Calculated properties

[r²SCAN+U] orthorhombic Y2Ni2O5 in Cmcm: maximum local magnetic moment = 1.67 μB, magnetisation μ0M = 0.00 T, energy gain of the FM state over the most stable alternative spin configuration = -3 meV per magnetic atom
[r²SCAN+rVV10] MgMn2Rh2P4 in P21/m: maximum local magnetic moment = 2.78 μB, magnetisation μ0M = 0.00 T, spin polarization ratio at the Fermi energy (absolute value) = 0.00 %, energy gain of the FM state over the most stable alternative spin configuration = -129 meV per magnetic atom
[HSE06] CrTiO4 in Cc: maximum local magnetic moment = 1.72 μB, magnetisation μ0M = 0.40 T, energy gain of the FM state over the most stable alternative spin configuration = 10 meV per magnetic atom
[r²SCAN+rVV10] triclinic IrTaO5 in P-1: maximum local magnetic moment = 0.41 μB, magnetisation μ0M = 0.00 T, energy gain of the FM state over the most stable alternative spin configuration = -15 meV per magnetic atom
[r²SCAN] tetragonal Fe5B2P in I4/mcm: maximum local magnetic moment = 2.57 μB, magnetisation μ0M = 1.67 T, spin polarization ratio at the Fermi energy (absolute value) = 50 %, energy gain of the FM state over the most stable alternative spin configuration = 14 meV per magnetic atom [experimental value: ordered moment = 1.73 μB (tetragonal, for Fe, magnetization), saturation moment per atom = 1 μB (tetragonal Cr5B3 type, ceramic, 5 K, SQUID magnetometry)]
[r²SCAN] hexagonal CrN in P-6m2: maximum local magnetic moment = 1.79 μB, magnetisation μ0M = 0.00 T, spin polarization ratio at the Fermi energy (absolute value) = 0.00 %, energy gain of the FM state over the most stable alternative spin configuration = -78 meV per magnetic atom [experimental value: CrN (orthorhombic antiferromagnetic, Pnma): ordered moment = 2.36 μB (for Cr, neutron diffraction)]
[r²SCAN+U] monoclinic Ba2Fe3O6(O2) in C2: maximum local magnetic moment = 3.70 μB, magnetisation μ0M = 0.00 T, energy gain of the FM state over the most stable alternative spin configuration = -283 meV per magnetic atom
[r²SCAN+rVV10] orthorhombic Ta2NiO4Se2 in Pmm2: maximum local magnetic moment = 0.96 μB, magnetisation μ0M = 0.00 T, spin polarization ratio at the Fermi energy (absolute value) = 0.00 %, energy gain of the FM state over the most stable alternative spin configuration = -46 meV per magnetic atom